Simulation summary

- monoclinic lithium zirconate: r2SCAN+rVV10 cell volume per atom 10.0 A^3/atom
- ZB gallium arsenide: vdW-DF2 bulk modulus 45 GPa; vs experimental value: bulk modulus = 78.9 GPa (zincblende, low-temperature limit)
- In4Ba5Te4S7 (#44): LAK a-axis length 4.460 angstrom, unit cell dimension b 40.082 angstrom, c-axis length 7.544 angstrom; vs experimental value: a = 4.376, b = 39.11, c = 7.345 Å (293 K, diffraction, on the paper's own axes)
- rock-salt rubidium fluoride: vdW-DF-cx calculated band gap 5.84 eV; vs experimental value: optical gap = 9.5 eV (lowest absorption peak)
- hexagonal tantalum disilicide: PBEsol total magnetic moment per atom 0.00 μB/atom
- CsCl-type AuY: r2SCAN0 a-axis length 3.581 angstrom; vs experimental value: a = 3.559 Å (CsCl type, 298 K)
- MoOCl2 (C2/m): HSE06+D3 spin magnetic moment μS on the molybdenum atom 0.69 μB
- titanium aluminum carbide 312 MAX phase: r2SCAN modulus of elasticity in shear (isotropic) 137 GPa, isotropic modulus of elasticity E 324 GPa, elastic constant C11 379 GPa, elastic constant C12 79.8 GPa, elastic constant C13 70.2 GPa, elastic constant C33 314 GPa; vs experimental value: shear modulus = 124 GPa (295 K, pulse-echo ultrasound), Young's modulus = 297 GPa
- ZrI3 (zirconium triiodide) (#59): PET-MAD (a learned potential that was trained on r2SCAN), at its own relaxed structure and not DFT's formation energy -1.12 eV per atom; vs experimental value: ZrI3 (phase not stated): formation enthalpy = -397.48 kJ/mol (298 K)
- MgS (F-43m): SCAN a-axis length 5.643 angstrom; vs experimental value: a = 5.62 Å (zincblende)
- LaB4 (lanthanum tetraboride) (#127): LDA a-axis length 7.212 angstrom, c-axis length 4.126 angstrom; vs experimental value: a = 7.3, c = 4.17 Å (ThB4 type)
- TiBr4 (titanium tetrabromide) (#205): r2SCAN+D4 a-axis length 11.231 angstrom; vs experimental value: a = 11.3 Å (cubic, X-ray diffraction)